Simulation summary

| crystal | symmetry | case | theory | remark | result | experiment |
|---|---|---|---|---|---|---|
| Cs₂Li₃At₅ | C2/m, no. 12 | - | B1WC | - | calculated widest DOS gap near the Fermi level EF 3.762 eV; calculated energy gap between occupied and unoccupied states 3.762 eV | - |
| titanium trisulfide | P2₁/m, no. 11 | - | GW (G0W0 from r2SCAN) | - | calculated widest DOS gap near the Fermi level EF 1.118 eV; calculated energy gap between occupied and unoccupied states 1.118 eV | band gap 1.3 eV |
| bronze-phase titania | - | - | DFT-r2SCAN | - | calculated widest DOS gap near the Fermi level EF 3.198 eV; calculated energy gap between occupied and unoccupied states 3.198 eV | band gap 3.0 eV (TiO2 (B), n-type) |
| K₂NaInBr₄ | P2/m, no. 10 | lead replacing indium, 1 out of 4 | DFT-PBEsol | - | calculated widest DOS gap near the Fermi level EF 2.035 eV; calculated energy gap between occupied and unoccupied states 0.488 eV | - |
| magnesium germanium arsenide | I-42d, no. 122 | - | DFT-HSE06 | - | calculated widest DOS gap near the Fermi level EF 1.509 eV; calculated energy gap between occupied and unoccupied states 1.509 eV | - |
| KSrBrI₂ | Cmcm, no. 63 | - | TASK | - | calculated widest DOS gap near the Fermi level EF 5.901 eV; calculated energy gap between occupied and unoccupied states 5.901 eV | - |
| RbNaMg2P2 | P4mm | - | DFT-PBEsol | - | calculated widest DOS gap near the Fermi level EF 1.227 eV; calculated energy gap between occupied and unoccupied states 1.227 eV | - |
| FrKAu₄P₂ | I-4m2, no. 119 | - | DD-RSH-CAM | - | calculated widest DOS gap near the Fermi level EF 1.844 eV; calculated energy gap between occupied and unoccupied states 1.844 eV | - |
| Hf3ZrSe5Te3 | P1 | - | HISS | - | calculated widest DOS gap near the Fermi level EF 0.257 eV; calculated energy gap between occupied and unoccupied states 0.257 eV | - |
| Sn₂TiO₄ | P4₂/mbc, no. 135 | hydrogen replacing oxygen (next to 1 Sn and 2 Ti), 1 out of 16 | v2-sregTM | - | calculated widest DOS gap near the Fermi level EF 0.685 eV; calculated energy gap between occupied and unoccupied states 0.171 eV | undoped Sn2TiO4 (P42/mbc): band gap 1.5 eV (powder, surface photovoltage spectroscopy) |
| Ga₃Al₄As₇ | Imm2, no. 44 | selenium replacing arsenic (site 2 of 4), 1 out of 14 | AM05 | - | calculated widest DOS gap near the Fermi level EF 1.085 eV; calculated energy gap between occupied and unoccupied states 0.000 eV | - |
| monoclinic arsenic(III) telluride | - | manganese replacing tellurium (site 3 of 3), 1 out of 18 | DFT-HSE06 | doubtful: the moment doesn't fit the electron count, so bands are partly filled on this k-mesh | calculated widest DOS gap near the Fermi level EF 0.359 eV; calculated energy gap between occupied and unoccupied states 0.000 eV; net spin magnetization integrated over the cell 4 Bohr magnetons; max. atomic spin moment ms 4.337 Bohr magnetons | undoped As2Te3 (C2/m): band gap 1.0 eV (298 K) |